First-principles data

formula, space group, system, functional, result, experimental value
HfO6Sr2Ti, Pc, (011) surface plane, r²SCAN, surface energy 1.3 J/m2, -
AsBa2, P-3m1, compare: mixture, PBEsol against the same mixture relaxed again, energy in PBEsol above the mixture of its competing phases 59 meV per atom, -
Cu3Sn, P63/mmc, -, r²SCAN, density 9.14 g/cm³; energy above competing phases 26 meV/atom; cohesive energy 3.71 eV/atom; states at Fermi level 0.25 per eV per atom, Cu3Sn (phase not stated): density 8.9 g/cm³ (298 K)
BaCuSi, Immm, -, r²SCAN, calculated band gap 0.0 eV, -
BNO3PtSr4, P4/nmm, -, LDA, bulk modulus 117 GPa, -
LaAl2N3, Cmc21, -, HSE06, calculated least direct gap 2.94 eV, -
Hf12Al4C7, P-3m1, -, r²SCAN, magnetic moment 0.0 μB/atom, -
CsSc3Rh2Sn, I4/mmm, -, r²SCAN, magnetic moment 0.0 μB/atom, -
ordered InSb0.5As0.5, I-42d, (101) surface plane, r2SCAN+rVV10, surface energy 0.8 J/m2, -
tetragonal thallium monosulfide, I4/mcm, -, r2SCAN+rVV10, bulk modulus 34 GPa, "bulk modulus 29 GPa (TlSe type (TlS I), polycrystal, 298 K, high-pressure X-ray diffraction)"
Na2NiO4Zn, P2/c, -, r2SCANh, formation energy -1.5 eV/atom, -
LiP3H2, P21/c, -, r²SCAN, magnetic moment 0.0 μB/atom, -
ZnIn2GeN4, Pna21, -, r²SCAN, electronic permittivity by r2SCAN 6.93, -
Fe3Mn2Sb4, C2/m, -, r²SCAN, density 7.36 g/cm³; energy above competing phases 82 meV/atom; cohesive energy 3.43 eV/atom; states at Fermi level 0.58 per eV per atom, -
I12Mg3Sb2Sn3, P3m1, -, r2SCAN+rVV10, formation energy -0.8 eV/atom, -
Be4H3Zr2, Pm, -, r²SCAN, volume 9 Å³/atom, -
O9SrV4, P4/n, -, r2SCAN+U, formation energy -2.7 eV/atom, -
CsSc9Se12, P31m, -, r²SCAN, formation energy -1.9 eV/atom, -
Ac2AlO6V, Fm-3m, -, HSE06, volume 12 Å³/atom, -
CuIn, Pnma, -, r²SCAN, magnetic moment 0.0 μB/atom, -
Ge2MoN4, P-6m2, -, r²SCAN, density 6.15 g/cm³; cohesive energy 4.99 eV/atom, -
FeIr2Li, Fm-3m, (331) surface plane, r²SCAN, surface energy 2.3 J/m2, -
Ti9Ni2Ru18B8, P4/mbm, -, r²SCAN, density 8.96 g/cm³; energy above competing phases 37 meV/atom; cohesive energy 6.37 eV/atom; states at Fermi level 0.43 per eV per atom, -
calcium thioaluminate (CaAl2S4), Pnma, -, HSE06, calculated least direct gap 3.89 eV, "CaAl2S4 (Fddd): optical gap 4.83 eV (at 13 K, by optical absorption, on a single crystal)"